Computed values

crystal, symmetry, system, theory, remark, result, experimental value
GaScN2, Cm, on the lattice of GaAlN2, DFT-PBE, -, calculated smallest direct gap 3.401 eV, -
orthorhombic hafnium niobium vanadium oxide (HfNb2VO8), Cmmm, under uniaxial strain of -0.8% in the [001] direction, DFT-PBEsol, -, net moment 0.2 μB/atom, -
trigonal lead magnesium bromide (Pb2MgBr6), P-3m1, -, DFT-PBEsol, -, hole mass (harmonic mean over directions) 1.599 m_e, -
Pt3S4Se2, P-3m1, "+3% biaxial strain in the (0001) plane, other dimensions held", rev-vdW-DF2, doubtful: it includes the strain energy of another functional's geometry, energy relative to the unstrained cell 42.83 meV/atom, -
triclinic Na2CrI6O18, P-1, -, DFT (r2SCAN), -, largest spin moment on one atom 2.060 μB, -
orthorhombic CoAgCu intermetallic, Imm2, -, DFT-PBEsol, -, density of states within about 0.2 eV of the Fermi level 1.378 states/eV per atom; mean Fermi velocity 2.253 10⁵ m/s; spin polarisation near the Fermi level -75.96 %; largest spin moment on one atom 1.578 μB, -
HfCoIrSi2, Cmme, -, DFT (r2SCAN), -, net moment 0.1 μB/atom, -
trigonal Nb4V2C3N3, P3m1, -, r2SCAN+rVV10+SOC, -, density of states within about 0.4 eV of the Fermi level 0.487 states/eV per atom, -
orthorhombic MgGeN2, Pna21, -, DFT-PBE, -, calculated smallest direct gap 2.872 eV, "MgGeN2 (Pna21): band gap 4.28 eV (film, optical transmittance)"
rhombohedral ordered Mg0.5Zn0.5O, R-3m, "(0001) in-plane biaxial strain of +2%, no out-of-plane cell relaxation", DFT-PBE, -, "hole mass (harmonic mean over directions) 1.214 m_e; energy relative to the unstrained cell 8.718 meV/atom; mean in-plane stress, positive in tension 7.093 GPa", -
tetragonal scandium indium nitride (Sc5In2N7), I4/mmm, under uniaxial strain of +1.5% in the [001] direction, DFT-PBE, -, mean transverse strain -0.362 %, -
trigonal Cd3Mg3S5Se, P3m1, -, PET-OMat-S (machine-learned potential), -, elastic constant C44 15.88 GPa; Poisson's ratio (Hill average) 0.346; longitudinal speed of sound in a polycrystal 4.612 km/s; transverse speed of sound in a polycrystal 2.238 km/s; elastic Debye temperature 255.3 K, -
hexagonal platinum sulfide (PtS2), P63/mmc, -, optB88-vdW, -, volume 19 Å³/atom, PtS2 (P-3m1): volume 18.26 Å³/atom (diffraction)
KTi2CP, P4mm, "-2.25% biaxial strain in the (110) plane, other dimensions held", DFT-PBEsol, doubtful, density of states within about 0.2 eV of the Fermi level 0.324 states/eV per atom, -
monoclinic ZrTiSiGe, Pm, under uniaxial strain of -1.6% in the [010] direction, DFT-PBEsol, -, longest distance from Ti to its first shell of neighbours 2.921 Å; mean transverse strain 0.511 %, -
rhombohedral PbSi3C4, R3m, -, DFT-PBEsol, -, density 5.721 g/cm³; mean distance to the nearest neighbour 1.868 Å; lattice constant a 2.908 Å; lattice constant c 40.37 Å; mean distance from the Pb site to its 4 nearest neighbours 2.526 Å, -
trigonal zinc mercury telluride (Zn5HgTe6), P3m1, -, DFT (LDA), -, mean electron mass 0.06 m_e, -
rhombohedral titanium aluminum iodide (TiAlI6), R3, -, DFT (LDA), -, largest spin moment on one atom 0.906 μB, -
WMo3Se8, Pmm2, -, DFT (LDA), doubtful: the result may have an error that comes from the set-up or the analysis, mean electron mass 0.92 m_e, -
tetragonal Li2GeWO6, P4/m, -, PET-MAD-S 1.6 (machine-learned potential), -, lowest optical phonon at the zone centre (negative if imaginary) -205.0 cm⁻¹, -
K2NiF4-type Sr2RuO4, -, +1% biaxial strain parallel to (100), DFT-PBE, doubtful, net moment 0.0 μB/atom, -
rhombohedral gallium aluminum nitride (Ga5AlN6), R3, -, r2SCAN+rVV10, -, volume 11 Å³/atom, -
rock-salt SrS, -, +3% axial strain along [001] at fixed cross-section, DFT-PBEsol, -, lowest optical phonon at the zone centre (negative if imaginary) 139.7 cm⁻¹, -
monoclinic zirconium platinum sulfide (ZrPtS4), P2/m, under uniaxial strain of -1.5% in the [010] direction, PBE+D3(BJ), -, mean electron mass 0.42 m_e, -